formula, space group, system, measured, method, remark, net moment [μB/atom]
CoCl2, -, sheet, -, LAK, -, 1.0
FeCo, R-3m, -, "FeCo (CuZn type, Pm-3m): saturation moment per atom 2.35 μB (0 K, ordered state)", GGA-PBEsol, doubtful, 1.9
awaruite (FeNi3), -, -, "saturation moment per atom 1.2 μB (Cu3Au type, 0 K, ordered state)", LDA, -, 1.2
TiDySi, P4/nmm, -, -, GGA-PBE, -, 1.6
Cu2NiWO6, R3, -, -, PBE+U, -, 0.4
GaCr4S8, F-43m, lattice parameters set to V4GaS8 values, -, GGA-PBE, -, 0.8
VIr2O6, P42/mnm, -, -, r²SCAN, -, 0.0
Pd3Pt2Mn5, P2/m, under biaxial strain of +3.6% in the (010) plane, -, GGA-PBEsol, -, 2.2
NiPd2Co, P3m1, -, -, r²SCAN, -, 0.8
CoPtFe6, P4/mmm, under biaxial strain of +1.5% in the (110) plane, -, MS2, -, 2.3
TaMnC2, Amm2, lattice parameters set to MnVC2 values, -, r²SCAN, -, 0.2
VNbCe2O8, I-4, -, -, HSE03, -, 0.2
Ni2Fe, I4/mmm, -, "Ni2Fe (alloy, Fm-3m): saturation moment per atom 1.444 μB (2 K, SQUID)", LAK, -, 1.4
MoCl3, -, "sheet, strained +3.6% along both in-plane axes", -, GGA-PBEsol, -, 0.2
RhVMg3O6, R-3c, -, -, PBE+U, -, 0.2
SnCoCu2Se4, Fmm2, +3% uniaxial deformation along [001], -, LDA, -, 0.0
MnMg2Cs3F9, P63/mmc, -, -, r²SCAN, -, 0.3
V4FeCuO12, P-1, -, -, LDA, -, 0.3
SbVS4, P-6m2, -, -, LDA, -, 0.1
O1-CoO2, -, -, -, rev-vdW-DF2, -, 0.2
CoLi2Cl4, Cmmm, +1.5% uniaxial deformation along [010], "unstrained CoLi2Cl4 (Cmmm): saturation moment per atom 0.34 μB (powder, in a saturating field, 2.5 K, SQUID magnetisation at 70 kOe)", r2SCANh, -, 0.4
NiPtFe2, P3m1, -, -, PW91, -, 1.6
FeSrO2, P4/mmm, -, -, WC, -, 0.7
CrMo2Hf3N6, P3m1, +2% uniaxial deformation along [11-20], -, r²SCAN, not the ground state, 0.2